Computed values

At the LDA+U level, ordered Mg0.5Zn0.5O (P4/mmm, no. 123) (+3% biaxial strain in the (001) plane) shows an energy difference ΔE with respect to the unstrained lattice of 14.64 meV per atom and a mean in-plane stress (negative in compression) of 8.273 GPa.
According to MACE-MPA-0 (machine-learned potential), a two-dimensional structure of Mo2ZrO8 (+0.8% uniaxial strain in its plane, at right angles to a shortest lattice vector) has an energy difference ΔE with respect to the unstrained lattice of 0.281 meV per atom and a uniaxial stress as force per unit width (positive for tension) of 0.401 N/m.
According to DFT-PBEsol, ordered W0.5Mo0.5N (Pmm2, no. 25) (-1% uniaxial strain along [100]) (remark: doubtful: the average over energy may be far from the value at the Fermi level itself, and can even change the other way) has an average DOS within approximately ±0.2 eV of the Fermi level of 0.507 states/eV per atom.
At the DFT-HSE06 level, a sheet of ScGeBiTe4 (remark: doubtful) shows an ionisation energy of 6.1 eV.
At the DFT-PBEsol level, Cu2CsBr3 (Cmcm, no. 63) shows a mass per unit volume of 4.955 g/cc, a mean nearest-neighbour distance of 2.637 Å, a unit-cell parameter a of 9.597 Å, a b of 12.45 Å, a length of lattice vector c of 5.608 Å and a mean distance between the Br site and its first-shell neighbors of 2.466 Å. In the lab, it shows a = 9.871, b = 12.348, c = 5.813 Å (diffraction, on the paper's own axes).
According to HSE06@PBE, Mg4GeSiO8 (C2/m) has a calculated minimum direct energy gap of 5.027 eV.
At the DFT-PBEsol level, Al2BiScO6 (P-3m1, no. 164) shows a directionally averaged hole effective mass (harmonic mean) of 1.264 m0.
At the SevenNet-0+D3(BJ) (machine-learned potential) level, MoSTe (R3m, no. 160) (remark: without LO-TO splitting) shows a maximum zone-center phonon frequency (no LO-TO splitting) of 359 cm^-1.